Relaxed structures from a DFT study of interstitial C in PbSe (Fm-3m)

They can include metastable forms and reference structures, such as a clean host or a free molecule. Learned potentials proposed many of the starting structures, and made any amorphous part.

A periodic cell (CPb27Se27, charge +2), relaxed in r2SCAN+rVV10 with forces of up to 0.13 eV/Å left:
55
Lattice="9.2109 0 -9.2109 0 9.2109 -9.2109 9.2109 9.2109 0" pbc="T T T"
Se 9.218 9.182 -15.379
Pb 12.291 15.291 -15.396
Se 15.355 15.31 -15.371
Pb 15.372 18.346 -15.404
Se 12.356 11.869 -15.153
C 12.398 11.342 -13.354
Se 12.289 9.623 -12.654
Se 12.313 15.68 -12.494
Pb 6.16 6.196 -12.289
Se 9.225 6.205 -12.326
Se 6.164 9.284 -12.293
Pb 9.112 9.268 -12.319
Se 9.253 12.34 -12.273
Se 15.308 12.332 -12.281
Pb 18.299 12.354 -12.253
Pb 6.198 12.344 -12.222
Pb 12.153 12.904 -11.686
Se 12.28 6.096 -9.28
Se 3.084 9.149 -9.346
Pb 6.133 3.041 -9.17
Se 9.201 3.056 -9.2
Se 6.121 6.125 -9.233
Pb 9.2 6.115 -9.241
Pb 6.167 9.179 -9.217
Se 9.218 9.207 -9.245
Pb 12.28 9.152 -9.15
Se 15.367 9.204 -9.224
Se 6.151 12.26 -9.194
Pb 9.144 12.266 -9.185
Pb 6.153 15.332 -9.214
Se 9.238 15.346 -9.246
Pb 3.073 6.08 -9.111
Se 12.28 12.125 -8.806
Pb 3.031 8.864 -6.423
Se 3.067 5.926 -6.171
Pb 6.187 6.099 -6.154
Se 9.206 6.105 -6.178
Se 12.277 9.022 -6.244
Pb 9.147 9.137 -6.214
Pb 9.171 15.313 -6.15
Se 6.207 3.027 -6.118
Pb 9.119 3.038 -6.144
Se 6.13 9.179 -6.147
Pb 6.258 12.239 -6.118
Se 9.22 12.236 -6.111
Pb 3.078 2.932 -5.994
Pb 3.051 0.09 -3.107
Se 6.152 6.194 -3.098
Pb 9.172 6.215 -3.09
Pb 6.225 9.243 -3.11
Se 9.189 9.29 -3.105
Pb 3.073 6.088 -3.039
Se 3.086 3.252 -2.86
Pb 3.025 3.02 -0.025
Pb 9.166 9.193 -0.028

A periodic cell (CPb64Se64, charge +2), relaxed in r2SCAN+rVV10:
129
Lattice="-12.2813 0 12.2813 0 12.2813 12.2813 -12.2813 12.2813 0" pbc="T T T"
Pb -0.016 0.039 0.048
Pb -3.105 3.1 0.025
Pb -6.147 6.157 0.016
Pb -3.114 0.023 3.106
Pb -6.155 3.095 3.094
Se -3.084 3.082 3.081
Pb -0.007 3.111 3.112
Pb -9.2 6.152 3.084
Se -6.144 6.158 3.081
Se -9.219 9.221 3.061
Pb -6.145 9.224 3.095
Pb -9.202 12.3 3.115
Se -12.289 12.277 3.2
Se -12.284 9.201 6.004
Pb -3.078 3.071 6.149
Pb -6.15 6.134 6.143
Se -3.08 6.142 6.148
Pb -0.007 6.108 6.111
Pb -9.186 9.213 6.132
Pb -3.09 9.204 6.142
Pb -12.29 12.236 6.063
Se -12.287 15.329 6.121
Pb -6.152 0.015 6.157
Pb -9.192 3.072 6.161
Se -6.144 3.077 6.152
Se -9.221 6.142 6.152
Se -6.143 9.214 6.15
Se -15.346 12.281 6.202
Se -9.214 12.281 6.203
Pb -6.153 12.296 6.162
Pb -9.211 15.352 6.153
Pb -12.303 8.9 8.904
Se -9.215 3.053 9.232
Pb -6.146 3.091 9.215
Se -12.289 6.008 9.211
Pb -9.187 6.119 9.225
Se -6.147 6.147 9.219
Pb -3.095 6.14 9.208
Se -15.356 9.199 9.204
Se -9.211 9.203 9.208
Pb -6.158 9.189 9.199
Se -3.064 9.215 9.219
Se -15.355 15.341 9.225
Se -9.216 15.344 9.221
Pb -12.281 15.451 9.218
Se -12.286 18.385 9.188
Pb -12.292 21.493 9.227
Pb -21.508 12.279 9.268
Se -18.394 12.289 9.251
Pb -15.463 12.262 9.266
Pb -9.121 12.267 9.27
Se -6.18 12.288 9.264
Pb -3.095 12.279 9.264
Se -12.28 11.89 9.527
C -12.188 11.245 11.276
Se -12.277 9.476 11.895
Pb -12.29 6.062 12.243
Se -12.264 15.697 12.169
Se -12.281 3.17 12.274
Se -15.357 6.179 12.285
Se -9.222 6.184 12.291
Pb -6.153 6.159 12.297
Pb -21.489 9.246 12.298
Se -18.391 9.245 12.288
Se -6.176 9.248 12.292
Pb -15.456 9.256 12.269
Pb -9.114 9.257 12.278
Pb -3.078 9.258 12.285
Se -21.488 12.322 12.341
Pb -18.424 12.33 12.338
Se -15.341 12.319 12.348
Pb -6.199 12.333 12.342
Se -3.08 12.318 12.336
Pb -21.467 15.383 12.31
Se -18.414 15.381 12.291
Pb -15.381 15.441 12.286
Pb -9.202 15.418 12.291
Se -6.146 15.38 12.293
Se -15.369 18.477 12.286
Se -9.202 18.483 12.293
Pb -12.285 18.57 12.277
Se -12.28 21.653 12.251
Se -9.275 12.338 12.354
Pb -12.408 12.88 12.896
Se -12.285 6.134 15.338
Se -15.357 9.226 15.346
Se -12.285 18.413 15.344
Se -15.357 21.508 15.338
Pb -12.29 21.499 15.309
Pb -15.355 6.158 15.354
Pb -9.224 6.155 15.361
Se -9.216 9.223 15.351
Pb -6.149 9.228 15.374
Se -18.418 12.295 15.396
Pb -9.212 12.287 15.437
Se -6.148 12.295 15.393
Se -21.491 15.361 15.361
Pb -18.419 15.379 15.379
Se -15.339 15.363 15.36
Pb -12.282 15.446 15.444
Se -9.235 15.358 15.363
Se -18.428 18.44 15.363
Pb -15.377 18.435 15.362
Pb -12.281 9.219 15.454
Pb -15.398 12.289 15.451
Se -12.271 12.176 15.728
Se -12.281 9.182 18.385
Se -12.288 15.335 18.401
Se -18.428 15.358 18.435
Pb -15.38 15.358 18.436
Se -21.493 18.422 18.434
Pb -18.429 18.417 18.425
Se -15.354 18.424 18.429
Pb -12.288 18.362 18.376
Pb -21.485 21.484 18.434
Se -18.427 21.496 18.429
Pb -15.388 21.497 18.399
Se -15.353 12.281 18.503
Se -9.207 12.28 18.51
Pb -12.287 12.264 18.588
Se -15.353 15.334 21.509
Pb -12.286 15.296 21.509
Pb -18.427 15.375 21.502
Pb -21.479 18.421 21.5
Se -18.428 18.429 21.5
Pb -15.391 18.396 21.502
Se -21.502 21.499 21.505
Pb -18.431 21.471 21.48
Se -12.294 12.25 21.672

A periodic cell (CPb64Se64, charge +4), relaxed in r2SCAN+rVV10:
129
Lattice="-12.2813 0 12.2813 0 12.2813 12.2813 -12.2813 12.2813 0" pbc="T T T"
Pb -3.064 3.078 0.055
Pb -6.122 6.19 0.134
Pb -9.347 9.227 0.158
Pb -3.066 0.053 3.075
Pb -6.149 3.085 3.083
Se -3.074 3.094 3.094
Pb -9.23 6.146 3.095
Pb -3.044 6.142 3.101
Se -6.136 6.174 3.057
Pb -12.273 9.246 3.08
Se -9.22 9.243 3.13
Se -12.284 12.307 3.097
Pb -6.168 9.265 3.208
Pb -15.166 9.256 5.97
Pb -9.23 3.103 6.141
Pb -3.048 3.1 6.145
Pb -0.008 6.143 6.138
Pb -6.125 0.142 6.186
Se -6.137 3.064 6.171
Se -9.181 6.173 6.162
Pb -6.145 6.165 6.161
Se -3.071 6.161 6.157
Se -12.239 9.237 6.164
Pb -9.216 9.247 6.171
Se -15.349 12.286 6.162
Pb -12.263 12.338 6.161
Se -9.204 12.303 6.174
Pb -6.146 12.314 6.171
Se -12.281 15.376 6.17
Pb -9.241 15.365 6.161
Se -6.124 9.224 6.264
Se -15.873 9.013 9.011
Pb -9.347 0.17 9.217
Pb -12.267 3.086 9.245
Se -9.217 3.139 9.237
Se -12.234 6.17 9.229
Pb -9.21 6.184 9.237
Se -6.118 6.26 9.211
Pb -12.194 9.245 9.237
Se -3.172 9.22 9.21
Pb -6.151 9.25 9.242
Se -12.3 12.306 9.233
Pb -15.368 12.418 9.222
Pb -9.263 12.368 9.248
Se -18.431 12.526 9.245
Se -15.358 15.337 9.231
Pb -6.141 15.291 9.237
Pb -12.269 15.365 9.246
Se -9.207 15.405 9.232
Pb -15.349 18.442 9.237
Se -12.248 18.454 9.228
Pb -9.325 18.473 9.216
Pb -6.164 3.213 9.26
Pb -15.162 5.978 9.261
Se -9.322 9.263 9.254
Pb -0.118 9.266 9.257
Se -6.159 12.424 9.257
Pb -18.997 9.81 9.804
Pb -12.283 0.056 12.331
Se -12.283 3.102 12.306
Pb -9.234 3.108 12.335
Se -15.345 6.163 12.284
Pb -12.258 6.166 12.333
Se -9.2 6.187 12.293
Pb -6.141 6.178 12.303
Se -12.305 9.238 12.296
Pb -3.075 9.241 12.307
Se -21.48 12.303 12.296
Se -15.367 12.301 12.298
Pb -12.287 12.321 12.315
Se -9.216 12.323 12.31
Se -3.084 12.299 12.294
Se -18.422 15.419 12.308
Pb -15.326 15.38 12.324
Se -12.28 15.381 12.305
Pb -9.217 15.396 12.315
Se -6.139 15.404 12.299
Pb -12.281 18.426 12.323
Se -15.35 18.451 12.269
Se -9.202 18.471 12.293
Se -12.32 21.519 12.308
Pb -15.369 9.224 12.418
Pb -9.262 9.261 12.354
Se -6.162 9.263 12.411
Pb -18.402 12.448 12.442
Pb -6.154 12.367 12.36
Se -18.43 9.25 12.515
Se -15.361 9.228 15.336
Pb -6.148 9.243 15.283
Se -18.418 18.452 15.323
Se -15.358 21.513 15.324
Se -12.279 6.172 15.37
Pb -9.238 6.169 15.354
Pb -12.272 9.246 15.36
Se -9.21 9.241 15.395
Pb -21.515 12.343 15.379
Se -18.42 12.315 15.415
Pb -15.328 12.322 15.38
Se -12.28 12.306 15.375
Pb -9.217 12.325 15.384
Se -6.139 12.305 15.4
Pb -24.557 15.376 15.374
Se -21.489 15.386 15.379
Pb -18.429 15.366 15.362
Se -15.354 15.372 15.375
Pb -12.273 15.373 15.371
Se -9.208 15.382 15.375
Pb -15.319 18.416 15.371
Se -12.277 18.452 15.368
Pb -18.449 18.261 18.25
Pb -15.354 9.239 18.443
Se -12.249 9.232 18.447
Se -15.355 12.277 18.45
Pb -12.285 12.328 18.422
Se -18.421 15.336 18.448
Pb -15.324 15.374 18.42
Se -21.475 18.447 18.438
Se -15.336 18.429 18.422
Pb -12.279 18.42 18.415
Pb -9.33 9.225 18.463
Se -9.206 12.303 18.459
Se -12.28 15.374 18.451
Se -18.207 21.297 18.959
C -17.514 20.608 20.599
Se -18.203 18.965 21.287
Pb -15.354 12.316 21.52
Se -12.319 12.317 21.513
Se -15.354 15.333 21.516
Se -21.708 21.53 21.519

A periodic cell (CPb27Se27, charge +4), relaxed in r2SCAN+rVV10:
55
Lattice="9.2109 0 -9.2109 0 9.2109 -9.2109 9.2109 9.2109 0" pbc="T T T"
Pb 9.244 9.215 -18.28
Pb 12.322 12.334 -18.309
Pb 12.242 9.274 -15.44
Se 9.146 9.195 -15.315
Se 12.249 12.335 -15.296
Se 15.325 15.319 -15.288
Se 9.359 6.136 -12.289
Pb 12.288 6.166 -12.265
Se 5.92 8.721 -12.294
Se 12.275 9.255 -12.268
Se 15.367 12.048 -12.256
Pb 12.336 12.165 -12.256
Se 9.267 12.255 -12.271
Pb 15.678 14.946 -12.255
Pb 9.152 15.289 -12.253
Pb 9.181 3.111 -12.238
C 4.21 8.114 -12.159
Pb 9.365 9.241 -12.218
Pb 6.236 12.272 -12.241
Se 12.651 15.678 -12.249
Se 3.074 9.238 -9.302
Se 9.25 3.053 -9.218
Se 6.157 6.125 -9.212
Se 12.317 6.191 -9.194
Se 9.232 9.202 -9.242
Se 15.352 9.168 -9.226
Se 6.17 12.235 -9.197
Pb 9.251 12.289 -9.158
Se 12.321 12.31 -9.227
Se 9.257 15.361 -9.227
Pb 6.196 3.078 -9.104
Pb 9.228 6.122 -9.136
Pb 3.098 6.175 -9.052
Pb 12.286 9.286 -9.087
Pb 6.229 15.276 -9.107
Pb 6.15 9.198 -9.038
Pb 12.285 6.166 -6.262
Pb 15.358 9.171 -6.257
Pb 6.186 6.066 -6.157
Pb 9.153 9.204 -6.185
Pb 6.156 12.263 -6.156
Pb 12.281 12.348 -6.222
Pb 9.18 15.343 -6.168
Se 6.095 3.009 -6.1
Pb 9.201 3.074 -6.128
Se 9.217 6.14 -6.129
Se 3.061 6.214 -6.119
Se 6.082 9.165 -6.131
Se 12.233 9.276 -6.072
Se 9.189 12.255 -6.109
Pb 11.812 9.729 -3.158
Se 3.141 3.189 -3.043
Se 6.233 5.986 -3.031
Pb 6.145 9.137 -3.006
Se 9.133 9.172 -3.046

A periodic cell (CPb27Se27, charge +4), relaxed in r2SCAN+rVV10:
55
Lattice="9.2109 0 -9.2109 0 9.2109 -9.2109 9.2109 9.2109 0" pbc="T T T"
Pb 6.299 9.171 -15.38
Se 9.259 9.155 -15.381
Se 12.315 12.185 -15.411
Pb 18.268 15.292 -15.369
Se 15.336 15.322 -15.324
Pb 12.022 14.833 -14.898
Se 12.35 9.202 -12.425
Pb 6.194 6.141 -12.305
Se 9.298 6.15 -12.274
Se 6.189 9.218 -12.279
Pb 9.175 9.242 -12.298
Pb 12.286 12.215 -12.278
Se 9.288 12.303 -12.311
Se 15.385 12.304 -12.255
Se 12.332 15.388 -12.246
Pb 12.286 9.606 -9.546
Pb 6.188 3.105 -9.255
Pb 9.086 6.16 -9.267
Pb 6.192 9.285 -9.273
Pb 18.353 9.295 -9.312
Se 3.101 9.359 -9.304
Pb 9.13 12.275 -9.29
Pb 12.221 15.427 -9.258
Se 9.268 3.117 -9.216
Se 6.193 6.197 -9.168
Se 9.277 9.236 -9.217
Se 15.358 9.251 -9.181
Se 6.16 12.35 -9.177
Se 12.325 12.514 -9.231
Pb 6.3 15.396 -9.203
Se 9.271 15.402 -9.189
Se 12.398 6.624 -8.97
C 12.286 7.24 -7.265
Se 12.338 8.884 -6.486
Pb 9.067 2.973 -6.188
Se 3.118 6.103 -6.172
Pb 3.072 9.196 -6.171
Pb 9.079 9.218 -6.169
Pb 6.209 12.276 -6.173
Se 9.272 12.25 -6.166
Pb 12.256 12.382 -6.247
Se 6.126 3.034 -6.105
Pb 6.167 6.093 -6.137
Se 9.28 6.087 -6.095
Se 6.165 9.167 -6.13
Pb 3.037 6.112 -3.262
Se 3.125 3.102 -3.131
Pb 6.154 3.066 -3.088
Pb 9.069 6.138 -3.052
Pb 6.204 9.226 -3.067
Se 9.291 9.2 -3.11
Pb 9.184 12.265 -3.12
Pb 3.084 0.068 -3.026
Se 6.162 6.164 -3.003
Pb 3.062 3.065 -0.122

A periodic cell (CPb27Se27, charge -1, atomic moments summing to 0.6 μB), relaxed in r2SCAN+rVV10 with forces of up to 0.18 eV/Å left:
55
Lattice="9.2109 0 -9.2109 0 9.2109 -9.2109 9.2109 9.2109 0" pbc="T T T"
Se 9.143 9.231 -15.419
Se 12.258 12.324 -15.43
Se 15.343 15.329 -15.368
Pb 9.311 6.187 -15.258
Pb 6.164 9.208 -15.285
Pb 9.293 12.29 -15.271
Pb 15.405 12.275 -15.263
Pb 12.334 15.386 -15.311
Se 11.781 9.552 -12.781
Se 12.203 15.369 -12.36
Se 9.098 6.168 -12.276
Se 5.991 9.143 -12.258
Se 15.31 12.231 -12.303
Se 9.13 12.329 -12.308
Pb 9.276 3.094 -12.229
Pb 6.15 6.131 -12.221
Pb 8.937 9.208 -12.227
Pb 6.134 12.288 -12.216
Pb 12.348 12.418 -12.221
Pb 9.249 15.386 -12.233
Pb 12.427 6.468 -12.135
Pb 15.233 9.201 -12.074
C 12.986 8.741 -11.579
Se 3.086 9.149 -9.359
Se 9.246 9.187 -9.278
Pb 12.498 9.194 -9.325
Se 12.258 12.229 -9.263
Se 9.185 3.049 -9.235
Se 12.266 6.036 -9.215
Pb 3.131 6.128 -9.197
Se 6.123 6.089 -9.217
Pb 9.292 6.134 -9.167
Pb 0.07 9.211 -9.19
Pb 6.202 9.19 -9.151
Se 6.128 12.231 -9.222
Pb 3.14 12.294 -9.218
Pb 9.304 12.278 -9.168
Se 9.19 15.331 -9.22
Pb 6.227 3.076 -9.126
Se 15.451 9.151 -9.104
Pb 6.237 15.31 -9.117
Pb 3.12 9.216 -6.416
Se 6.116 3.05 -6.167
Se 3.074 6.169 -6.245
Se 9.18 6.158 -6.172
Se 9.182 12.301 -6.173
Pb 3.133 3.096 -6.077
Pb 6.186 6.137 -6.054
Se 6.069 9.193 -6.095
Pb 9.257 9.238 -6.094
Se 12.235 9.247 -6.146
Se 3.022 3.08 -3.127
Se 6.137 6.029 -3.073
Se 9.21 9.251 -3.119
Pb 12.217 9.289 -3.136

A periodic cell (CPb64Se64, charge -1, atomic moments summing to 0.6 μB), relaxed in r2SCAN+rVV10 with forces of up to 0.11 eV/Å left:
129
Lattice="-12.2813 0 12.2813 0 12.2813 12.2813 -12.2813 12.2813 0" pbc="T T T"
Se -12.285 12.23 3.045
Se -3.076 3.055 3.054
Se -6.133 6.118 3.077
Se -9.205 9.17 3.079
Pb -6.137 9.191 3.074
Pb -9.213 12.236 3.069
Se -12.295 9.193 5.982
Se -6.145 3.059 6.138
Pb -3.067 3.067 6.131
Se -3.072 6.139 6.134
Pb -9.209 9.191 6.145
Se -6.141 9.198 6.142
Se -15.366 12.279 6.114
Pb -12.288 12.292 6.106
Se -9.218 12.256 6.142
Pb -6.141 12.265 6.141
Se -12.285 15.335 6.128
Pb -9.214 15.328 6.149
Se -9.206 6.119 6.15
Pb -6.13 6.13 6.152
Pb -12.27 18.432 6.17
Pb -12.28 9.183 8.951
Se -15.416 9.219 9.148
Se -12.312 12.323 9.148
Pb -12.29 3.087 9.23
Se -9.23 3.055 9.206
Pb -6.151 3.067 9.215
Pb -9.213 6.134 9.238
Se -6.148 6.139 9.209
Pb -15.323 6.163 9.241
Se -12.276 6.188 9.207
Se -9.284 9.185 9.249
Pb -6.173 9.198 9.234
Se -3.119 9.215 9.164
Pb -9.246 12.242 9.233
Se -18.45 12.279 9.197
Pb -15.36 12.27 9.204
Se -6.172 12.269 9.205
Pb -3.084 12.281 9.197
Se -9.223 15.333 9.211
Pb -6.143 15.342 9.215
Se -15.372 15.356 9.193
Pb -12.291 15.363 9.184
Pb -15.346 18.425 9.216
Se -12.291 18.44 9.215
Pb -9.21 18.402 9.239
Se -12.752 9.631 11.81
Se -12.285 2.992 12.278
Pb -9.245 3.04 12.285
Pb -15.334 3.087 12.273
Se -9.133 6.033 12.31
Se -15.357 6.187 12.287
Se -18.58 9.193 12.268
Pb -15.612 9.181 12.284
Se -6.089 9.191 12.292
Pb -3.099 9.213 12.26
Se -21.517 12.23 12.278
Se -9.274 12.218 12.288
Pb -18.457 12.291 12.275
Se -15.415 12.322 12.252
Pb -6.173 12.252 12.278
Se -3.117 12.305 12.253
Pb -12.308 12.475 12.254
Se -18.434 15.334 12.279
Pb -9.228 15.343 12.283
Se -6.153 15.332 12.279
Pb -15.378 15.362 12.272
Se -12.305 15.488 12.259
Pb -18.394 18.431 12.294
Se -15.349 18.44 12.272
Se -9.217 18.379 12.292
Pb -6.134 18.399 12.289
Pb -12.278 18.471 12.284
Se -12.313 21.494 12.252
Pb -9.297 21.483 12.277
Pb -12.144 6.316 12.421
Pb -9.359 9.136 12.446
C -11.632 8.603 12.933
Pb -12.117 9.137 15.205
Pb -12.279 3.041 15.318
Se -15.317 9.185 15.281
Pb -15.329 12.242 15.317
Se -12.274 12.217 15.289
Se -18.421 12.256 15.345
Se -6.141 12.26 15.341
Pb -3.059 12.269 15.33
Pb -18.414 15.328 15.35
Se -15.353 15.332 15.341
Pb -12.281 15.343 15.336
Se -9.213 15.314 15.35
Pb -6.134 15.335 15.348
Se -12.272 18.379 15.349
Pb -18.375 21.473 15.341
Se -15.325 21.474 15.306
Pb -12.286 21.483 15.267
Se -12.255 6.034 15.432
Pb -15.326 6.134 15.351
Pb -9.209 12.264 15.355
Se -21.488 15.304 15.357
Pb -21.451 18.364 15.394
Se -18.404 18.394 15.36
Pb -15.324 18.402 15.353
Pb -9.208 18.408 15.356
Se -9.11 9.162 15.454
Pb -15.329 9.198 18.39
Se -15.358 12.268 18.391
Pb -12.286 12.251 18.389
Se -9.222 12.26 18.422
Pb -6.145 12.274 18.419
Se -18.429 15.339 18.419
Pb -15.349 15.341 18.42
Se -12.286 15.332 18.412
Pb -9.215 15.335 18.429
Se -21.485 18.393 18.441
Pb -18.408 18.404 18.437
Se -15.355 18.413 18.417
Pb -12.275 18.4 18.43
Se -18.427 21.48 18.418
Pb -15.374 21.485 18.4
Se -12.273 9.189 18.477
Pb -21.504 21.473 18.469
Se -12.311 12.307 21.444
Pb -12.303 9.214 21.466
Pb -9.233 12.269 21.504
Se -15.361 15.362 21.484
Se -18.428 18.414 21.488
Se -21.538 21.474 21.519
Pb -18.445 21.485 21.471
Pb -12.308 12.297 24.536

A periodic cell (CPb27Se27, charge +1, atomic moments summing to 0.5 μB), relaxed in r2SCAN+rVV10 with forces of up to 0.10 eV/Å left:
55
Lattice="9.2109 0 -9.2109 0 9.2109 -9.2109 9.2109 9.2109 0" pbc="T T T"
Se 15.28 15.33 -15.373
Se 9.201 9.091 -15.266
Se 12.248 12.258 -15.312
Pb 12.28 15.325 -15.315
C 8.958 5.411 -13.01
Pb 9.161 9.56 -12.38
Pb 15.362 15.294 -12.357
Se 6.197 9.224 -12.304
Pb 15.297 9.213 -12.329
Se 15.357 12.248 -12.303
Pb 12.308 12.309 -12.28
Se 9.215 12.457 -12.31
Se 12.356 15.372 -12.252
Se 12.312 9.253 -12.244
Pb 9.264 15.468 -12.2
Se 9.374 6.659 -11.779
Se 9.24 3.153 -9.274
Pb 6.137 9.175 -9.286
Pb 15.329 12.263 -9.26
Pb 9.209 0.015 -9.224
Pb 3.107 6.14 -9.155
Se 6.21 6.125 -9.216
Se 12.352 6.129 -9.181
Se 3.113 9.206 -9.175
Se 9.257 9.235 -9.192
Pb 12.27 9.203 -9.232
Se 15.406 9.205 -9.209
Pb 3.081 12.268 -9.217
Se 6.183 12.272 -9.228
Pb 9.211 12.27 -9.237
Se 12.307 12.282 -9.186
Pb 6.152 15.339 -9.222
Se 9.284 15.378 -9.243
Pb 9.244 6.097 -8.874
Pb 9.162 3.007 -6.224
Pb 6.074 6.112 -6.18
Pb 3.024 9.173 -6.159
Pb 9.163 9.171 -6.213
Pb 15.281 9.18 -6.208
Pb 6.047 12.222 -6.222
Se 9.198 12.175 -6.187
Pb 12.26 12.251 -6.162
Pb 9.12 15.195 -6.163
Se 6.147 3.053 -6.147
Se 3.001 6.113 -6.091
Se 6.148 9.19 -6.142
Se 12.273 9.186 -6.097
Se 9.139 6.058 -5.994
Pb 9.145 12.294 -3.198
Pb 3.077 0.024 -3.076
Pb 6.062 3.079 -3.123
Se 6.168 6.152 -3.062
Se 3.033 3.106 -3.043
Pb 3.218 6.172 -3.039
Se 9.258 9.267 -3.029

A periodic cell (CPb64Se64, charge +1, atomic moments summing to 0.6 μB), relaxed in r2SCAN+rVV10 with forces of up to 0.20 eV/Å left:
129
Lattice="-12.2813 0 12.2813 0 12.2813 12.2813 -12.2813 12.2813 0" pbc="T T T"
Pb -0.007 0.011 0.015
Pb -9.205 9.206 0.012
Se -3.077 3.141 3.027
Se -6.055 6.134 3.04
Pb -3.075 0.021 3.081
Pb -0.014 3.084 3.073
Pb -9.189 6.143 3.071
Pb -12.271 9.223 3.096
Se -9.198 9.209 3.081
Pb -6.128 9.189 3.059
Se -12.285 12.298 3.082
Pb -9.22 12.278 3.077
Pb -3.074 6.108 3.4
Se -6.147 3.077 6.141
Se -9.219 6.142 6.149
Pb -9.221 9.217 6.144
Se -6.14 9.205 6.149
Se -15.357 12.278 6.149
Se -9.213 12.284 6.148
Pb -6.159 12.269 6.136
Pb -9.227 15.341 6.139
Se -12.291 15.355 6.149
Pb -12.28 6.144 6.173
Pb -6.181 6.139 6.156
Pb -15.359 9.22 6.167
Se -12.285 9.207 6.171
Pb -12.284 12.279 6.15
Pb -15.362 15.313 6.151
Pb -12.249 18.423 6.174
Se -3.083 6.141 6.283
Se -9.221 3.073 9.214
Pb -6.159 3.064 9.211
Pb -9.2 6.143 9.207
Se -6.175 6.138 9.222
Pb -12.301 9.2 9.244
Se -9.217 9.203 9.227
Pb -6.158 9.2 9.212
Se -3.076 9.188 9.248
Pb -3.083 12.247 9.213
Se -18.432 12.275 9.217
Pb -15.364 12.294 9.195
Se -12.294 12.277 9.23
Pb -9.225 12.275 9.213
Se -6.152 12.271 9.216
Se -15.361 15.332 9.209
Pb -12.29 15.338 9.22
Se -9.222 15.345 9.211
Pb -6.177 15.311 9.185
Pb -9.242 18.421 9.219
Pb -12.287 21.5 9.227
Se -12.382 6.131 9.293
Se -15.365 9.128 9.284
Pb -15.326 18.427 9.305
Se -12.311 18.417 9.255
C -15.926 5.522 11.611
Se -12.33 3.119 12.281
Pb -12.021 6.123 12.297
Se -9.094 6.147 12.298
Se -18.379 9.187 12.28
Se -12.257 9.237 12.309
Pb -9.215 9.241 12.296
Se -6.125 9.208 12.29
Pb -15.395 9.511 12.27
Se -21.494 12.283 12.287
Pb -18.452 12.296 12.281
Pb -12.26 12.295 12.298
Se -9.21 12.283 12.287
Pb -6.149 12.256 12.283
Se -3.082 12.278 12.276
Se -15.35 12.419 12.294
Pb -21.489 15.334 12.286
Se -6.198 15.308 12.273
Se -18.445 15.356 12.286
Pb -15.361 15.42 12.283
Se -12.301 15.374 12.296
Pb -9.237 15.353 12.286
Pb -18.377 18.431 12.31
Pb -12.236 18.437 12.312
Se -9.216 18.416 12.279
Se -15.327 18.462 12.339
Pb -15.345 21.526 12.313
Se -12.257 21.516 12.304
Se -14.971 6.567 12.736
Pb -18.432 15.342 15.349
Se -15.352 15.388 15.348
Se -12.241 6.159 15.406
Se -15.341 9.241 15.393
Pb -12.291 9.219 15.36
Se -9.205 9.217 15.367
Pb -6.152 9.222 15.361
Se -18.421 12.284 15.351
Pb -15.358 12.291 15.385
Se -12.278 12.294 15.369
Pb -9.219 12.283 15.362
Se -6.138 12.283 15.352
Se -21.495 15.359 15.355
Pb -12.283 15.36 15.364
Se -9.215 15.358 15.354
Pb -6.15 15.353 15.35
Pb -21.489 18.425 15.392
Se -18.391 18.429 15.353
Pb -15.355 18.441 15.391
Se -12.242 18.434 15.399
Se -15.343 21.526 15.394
Pb -15.362 9.248 18.443
Se -12.281 9.215 18.446
Pb -9.222 9.225 18.428
Se -15.353 12.28 18.432
Pb -12.28 12.282 18.431
Se -9.22 12.283 18.427
Pb -6.155 12.283 18.427
Pb -15.36 15.33 18.386
Pb -9.219 15.35 18.424
Se -18.43 15.351 18.418
Se -12.289 15.353 18.427
Se -21.495 18.424 18.432
Pb -18.444 18.422 18.395
Se -18.426 21.489 18.426
Se -15.361 18.413 18.459
Se -15.36 15.291 21.436
Se -18.495 18.41 21.434
Se -12.294 12.275 21.506
Pb -9.221 12.281 21.499
Pb -12.286 15.349 21.495
Pb -15.451 18.329 21.494
Se -21.502 21.487 21.504
Pb -18.444 21.497 21.491
Pb -15.419 15.364 24.446
Pb -18.372 18.328 24.44

A periodic cell (CPb27Se27, charge +1, atomic moments summing to 0.5 μB), relaxed in r2SCAN+rVV10:
55
Lattice="9.2109 0 -9.2109 0 9.2109 -9.2109 9.2109 9.2109 0" pbc="T T T"
Se 15.489 15.259 -15.44
Pb 9.276 6.248 -15.295
Se 9.213 9.243 -15.341
Pb 12.276 9.205 -15.327
Se 12.168 12.346 -15.339
Pb 12.62 15.295 -15.277
Se 6.139 9.164 -12.309
Se 12.272 9.187 -12.265
Pb 6.119 12.234 -12.285
Se 15.345 12.235 -12.326
Se 9.199 12.279 -12.318
Pb 15.361 15.312 -12.273
Pb 12.262 18.395 -12.27
Pb 9.212 3.073 -12.221
Se 9.207 6.146 -12.233
Pb 9.201 9.23 -12.246
Pb 12.281 12.254 -12.236
Pb 9.213 15.341 -12.166
Se 12.27 15.313 -12.239
Se 6.101 6.114 -9.287
Pb 6.076 9.182 -9.256
Pb 18.372 9.208 -9.252
Pb 15.275 12.228 -9.267
Pb 9.157 12.278 -9.269
Se 9.161 3.049 -9.196
Pb 12.238 3.048 -9.207
Pb 9.147 6.106 -9.244
Se 12.233 6.118 -9.175
Se 3.027 9.198 -9.175
Se 9.159 9.22 -9.175
Pb 12.216 9.173 -9.191
Se 15.317 9.181 -9.223
Se 6.096 12.251 -9.228
Se 12.223 12.263 -9.188
Pb 12.266 15.335 -9.187
Se 9.183 15.354 -9.228
C 8.45 5.374 -6.253
Se 6.066 2.937 -6.169
Pb 9.094 3.058 -6.158
Pb 6.09 5.965 -6.207
Se 6.197 9.07 -6.163
Pb 15.273 9.158 -6.167
Pb 6.067 12.213 -6.172
Se 2.999 6.14 -6.094
Se 9.713 6.653 -6.109
Se 12.253 9.213 -6.12
Pb 9.106 9.558 -6.145
Pb 12.274 12.254 -6.115
Se 9.147 12.444 -6.147
Se 3.052 3.042 -3.064
Se 6.146 6.091 -3.133
Pb 6.113 9.168 -3.088
Se 9.194 9.224 -3.086
Pb 3.121 6.122 -3.01
Pb 6.085 6.107 -0.058
